Calculated properties

Compound; Symmetry; Case; Functional; Remark; Result; experiment
HfCoNiSi2; Cccm; -; MACE-MPA-0 (machine-learned potential); -; heat of formation -0.8 eV/atom; -
Pb6S5Se; P-3m1; under biaxial strain of -2.4% in the (0001) plane; PET-OMat-S (machine-learned potential); -; volume per atom 27 Å³ per atom; -
galena (lead monosulfide); -; uniaxial strain ∥ [110]: +4.5%, transverse dimensions constant; PW91; -; "strain energy 14.22 meV/atom; stress along the uniaxial loading direction (positive for tension) 3.678 GPa"; -
Fe3PtNi; P4mm; -; GGA-PBEsol; -; volume per atom 12 Å³ per atom; -
CaTiO2S; P4/mmm; -; MS2; -; hole conductivity effective mass (directional harmonic mean) 1.441 m_e; -
AgCu2Bi; F-43m; -; GGA-PBEsol; -; "volumetric mass density 10.66 g cm⁻³; average nearest-neighbor distance ⟨d_NN⟩ 2.821 Å; a 6.515 Å; ⟨d⟩ from the Bi site to its 8 NNs 2.821 Å"; -
α-Zr; P63/mmc; -; PET-OMat-S (machine-learned potential); -; "G_Hill 28.43 GPa; VRH Young's modulus 77.07 GPa; elastic stiffness coefficient c11 121.9 GPa; elastic stiffness coefficient c12 76.35 GPa; elastic stiffness coefficient c13 61.84 GPa; elastic stiffness coefficient c33 157.7 GPa"; shear modulus 35 GPa (hcp), Young's modulus 94.5 GPa (hexagonal, 298 K), C11 143 GPa (hexagonal, single crystal, 298 K), C12 73 GPa (hexagonal, single crystal, 298 K), C13 67 GPa (single crystal), C33 164.8 GPa (single crystal, ultrasonic)
ZrGeSi2O8; P3; -; rigid-ion Morse (force field); -; volume per atom 20 Å³ per atom; -
ordered Hf0.5Ti0.5S3; -; freestanding sheet, +1% in-plane biaxial strain; GGA-PBE; doubtful; CBM depth below vacuum 5.2 eV; -
hexagonal La2O3; P-3m1; +0.8% biaxial strain in the (0001) plane; TPSS; doubtful; hole conductivity effective mass (directional harmonic mean) 1.889 m_e; -
AuScBr4; C2/m; -; PBE+D3(BJ); -; volume per atom 29 Å³ per atom; -
Ga2PCl; P-6m2; -; rev-vdW-DF2; -; heat of formation -0.3 eV/atom; -
NaLiO2; P3m1; -; r²SCAN; -; calculated smallest valence-to-conduction band gap at the same k-point 2.554 eV; -
HfSn3Se6S2; -; freestanding sheet; PBE0@PBE; -; CBM depth below vacuum 5.3 eV; -
lithium iron(II) phosphate; I-4; -; PET-OMat-S (machine-learned potential); -; volume per atom 13 Å³ per atom; LiFePO4 (Pnma): volume 10.39 Å³/atom (293 K, diffraction)
HfTaMoC3; P3m1; +4.5% shear strain between [1-100] and [11-20]; GGA-PBEsol; -; "density of states N(E) averaged over approximately E_F ± 0.2 eV 0.390 states/eV per atom; strain energy 14.24 meV/atom; shear component of the stress tensor 9.174 GPa"; -